First-principles data

Within PET-OMat-S (machine-learned potential), GaNiSe₂ [P4̄m2] (at 6 gigapascals) is found to have a volume of 20.1 A^3/atom.

Within vdW-DF2, C₂₈H₁₆N₂ [C2/c] is found to have a volume of 10.5 A^3/atom. When C28H16N2 (C2/c) is measured, the volume is 10.38 Å³/atom (190 K, diffraction).

Ca2Au4GaGe3 [P-4m2] was studied in DFT-r2SCAN, where its volume equals 20.4 A^3/atom.

Within PET-OMat-S (machine-learned potential), GdGa2 [P6/mmm] (+3% uniaxial strain along [1-100]) is found to have a volume of 21.9 A^3/atom. In experiments on unstrained GdGa2 (P6/mmm), the volume is 21.30 Å³/atom (diffraction).

Within r²SCAN+SOC, chalcopyrite MgP₂Si is found to have a volume of 20.9 A^3/atom. When it is measured, the volume is 20.65 Å³/atom (diffraction).

Within rVV10, BaSe₄SrTl₄ [P2/m] is found to have a volume of 33.6 A^3/atom.

Within PET-OMat-S (machine-learned potential), B2 ScRu [Pm-3m] is found to have a volume of 16.6 A^3/atom. In the lab, it shows a volume of 16.43 Å³/atom (diffraction).

Within r²SCAN+rVV10, In₂O₅Zn₂ [P3̄m1] is found to have a volume of 11.8 A^3/atom.

Pd20AgAu3 [I4/mmm] (+2.4% uniaxial strain along [110]) was studied in EAM (force field), where its volume equals 15.1 A^3/atom.

AsCdInTe [R3m] was studied in PBEsol0, where its volume equals 30.3 A^3/atom.

CrHfCN [Imma] was studied in DFT-r2SCAN, where its volume equals 10.8 A^3/atom.

GaPd₂ [I4/mcm] was studied in DFT-PBEsol, where its volume equals 14.8 A^3/atom. When GaPd2 (Pnma) is measured, the volume is 14.43 Å³/atom (295 K, diffraction).

Within r²SCAN+D3(BJ), O₆P₄S [P2₁/c] is found to have a volume of 16.0 A^3/atom.

Within DFT-PBEsol, α-Na₂O₄U is found to have a volume of 13.8 A^3/atom. When Na2O4U (Pccn) is measured, the volume is 14.49 Å³/atom (diffraction).

YPt2Ge2 [P4/nmm] was studied in DFT-PBEsol, where its volume equals 18.1 A^3/atom.

Within BEEF-vdW, Ag₁₃In₃ [Amm2] is found to have a volume of 19.5 A^3/atom.

Within DFT-r2SCAN, Ba₇N₂Sb₃ [I4/mmm] (at 1.5 gigapascals) is found to have a volume of 34.1 A^3/atom.

Within PBEsol0, CsI₅In₄ [R3̄m] is found to have a volume of 43.3 A^3/atom.

CsP₂TlZn₂ [P3̄m1] was studied in DFT-HSE06, where its volume equals 26.4 A^3/atom.

SeSr₄Te₃ [Cmmm] was studied in PET-MAD-S 1.6 (machine-learned potential), where its volume equals 35.7 A^3/atom.

Ag₃Al₂Sr [P6/mmm] (-1.5% uniaxial strain parallel to [0001]) was studied in AM05, where its volume equals 20.1 A^3/atom.

Within CHGNet 0.3.0 (machine-learned potential), Ba₃FeO₉Ta₂ [P3̄m1] (-3% biaxial strain parallel to (0001)) is found to have a volume of 13.9 A^3/atom.

AlN₄SbSi [R3] was studied in DFT (LDA), where its volume equals 16.7 A^3/atom.

Co₄FeZr [F4̄3m] was studied in EAM (force field), where its volume equals 12.6 A^3/atom.